compound; symmetry; case; experiment; method; remark; result
Ge3Si2C; P3m1; neutral C vacancy, 24-atom cell, from the pure elements; -; LDA; -; formation energy -1.9 eV
NaSrPbLaTi4O12; No. 111; -; -; MACE-MPA-0 (machine-learned potential); -; highest zone-centre vibration of the computed cell 789.4 cm⁻¹
trigonal Te; -; -; a = 4.45, c = 5.93 Å (α), density = 6.25 g/cm³ (metallic, 293 K); PBE; -; "lattice constant a 4.511 Å; lattice constant c 5.960 Å; density 6.053 g/cm³; mean distance to the nearest neighbour 2.893 Å; shortest distance between two atoms 2.893 Å"
Mo2STe3; P-3m1; P substituting for S, 16.7% P; -; HSE06; doubtful: the step to a band edge, which was taken from another method's bands, may not hold here; computed gap between filled and empty levels 0.000 eV
PbSn2SSe2; No. 156; bismuth atom occupying a lead lattice site (Bi_Pb), 1 out of 4; -; AM05; doubtful: it includes the strain energy of another functional's geometry; substitution energy 0.9 eV
GeBiSbTe4; No. 6; isolated sheet, 1 monolayer; -; rev-vdW-DF2; doubtful; electron affinity 4.4 eV
Li2MnO2F; No. 9; (010) facet, 13.1 Å thick; -; PBEsol; -; ionization potential 4.0 eV
MgO; -; -; volume = 9.34 Å³/atom (296 K, diffraction); PET-OMAD-S (machine-learned potential); -; volume 9 Å³ per atom
Al2B2N3P; No. 8; -; -; PET-MAD-S 1.6 (machine-learned potential); -; "shear modulus (Hill average) 65.98 GPa; Young's modulus (Hill average) 173.0 GPa; Poisson's ratio (Hill average) 0.311; longitudinal speed of sound in a polycrystal 9.312 km/s; transverse speed of sound in a polycrystal 4.877 km/s; elastic Debye temperature 727.7 K"
Ga2TeS; -; sheet; -; HSE06@PBE; -; computed band gap 1.5 eV
SnGeSi2O8; Imm2; -; -; PBEsol; -; bulk modulus 236 GPa
Nb2CN; No. 44; sulfur atom occupying a nitrogen lattice site (S_N), 1 out of 8; -; r²SCAN; -; substitution energy 0.9 eV
TiVO4; No. 31; -; -; LDA; -; "density of states within about 0.4 eV of the Fermi level 0.390 states/eV per atom; spin polarisation near the Fermi level 63.02 %; largest spin moment on one atom 0.906 μB"
Ti2TaNi3Ge3; Amm2; -; -; PBEsol; -; density of states within about 0.4 eV of the Fermi level 0.653 states/eV per atom
Al5P4As; Imm2; -; -; PET-OMAD-S (machine-learned potential); -; "shear modulus (Hill average) 41.01 GPa; Young's modulus (Hill average) 105.0 GPa; Poisson's ratio (Hill average) 0.280; Vickers hardness (empirical estimate) 6.193 GPa; longitudinal speed of sound in a polycrystal 7.115 km/s; transverse speed of sound in a polycrystal 3.934 km/s"
PdNiSi2; Pmn21; neutral Si-on-Ni antisite, 32-atom cell, from the pure elements; -; r²SCAN; doubtful: it includes the strain energy of another functional's geometry; formation energy 2.6 eV
Ti2InN3; No. 164; neutral vacancy on the nitrogen sublattice (V_N) (next to 6 Ti), 24 atoms per supercell, pure elements as reference; -; PBEsol; -; formation energy 4.0 eV
L12 MnNi3; Pm-3m; -; saturation moment per atom = 1.02 μB (atomically ordered); LDA; -; net magnetic moment 1.0 μB per atom
HgZn2S2Se; No. 44; -; -; PET-OMAD-S (machine-learned potential); -; volume 22 Å³ per atom
ordered WGe0.5Si1.5; No. 38; (010) facet, 9.2 Å thick; -; PBEsol; -; density of states within about 0.2 eV of the Fermi level 0.554 states/eV per atom
Al2CS; No. 160; arsenic atom occupying a carbon lattice site (As_C), ε_biaxial = -2%, strain plane (0001) in the ordered-cell basis, doping level 1/7; -; r²SCAN; doubtful: it includes the strain energy of another functional's geometry; substitution energy 0.6 eV
chalcopyrite-type CuPN2; -; (110) facet, 7.7 Å thick; -; PBE+D3(BJ); doubtful: it includes the strain energy of another functional's geometry; surface energy 2.0 J/m²
KTlTiF6; P3m1; -; -; PET-MAD-S 1.6 (machine-learned potential); -; volume 15 Å³ per atom
CoTe2; No. 205; (110) facet, 8.9 Å thick; -; r²SCAN; -; density of states within about 0.2 eV of the Fermi level 0.620 states/eV per atom
spinel MnIn2O4; -; -; -; MS2; -; largest spin moment on one atom 4.477 μB
Co2Si; No. 62; (100) facet, 7.2 Å thick; -; r²SCAN; doubtful: it includes the strain energy of another functional's geometry; surface energy 2.4 J/m²
A-type Y2O3; -; nitrogen atom occupying an oxygen lattice site (N_O) (6-fold site), x_N = 11.1%; -; vdW-DF-C09; -; "net spin moment of the cell 1 μB; largest spin moment on one atom 0.773 μB"
LiCuH2; No. 122; (110) facet, 4.5 Å thick; -; PBE; -; surface energy 0.6 J/m²
Al5InN6; No. 157; (10-10) facet, 9.6 Å thick; -; LDA; -; ionization potential 6.3 eV
ferroelectric LiTaO3; No. 161; -; a = 5.148, c = 13.767 Å (single crystal, single-crystal XRD), density = 7.45 g/cm³ (3m, single crystal); LDA; -; "lattice constant a 5.076 Å; lattice constant c 13.66 Å; density 7.709 g/cm³; mean distance to the nearest neighbour 1.930 Å; shortest distance between two atoms 1.915 Å"
CoPtGeSi; P21; (100) surface, 4.8 Å film; -; optB86b-vdW; doubtful: it includes the strain energy of another functional's geometry; surface energy 1.0 J/m²
LaCo2B2; No. 139; (100) facet, 5.3 Å thick; -; vdW-DF2; -; density of states within about 0.2 eV of the Fermi level 0.685 states/eV per atom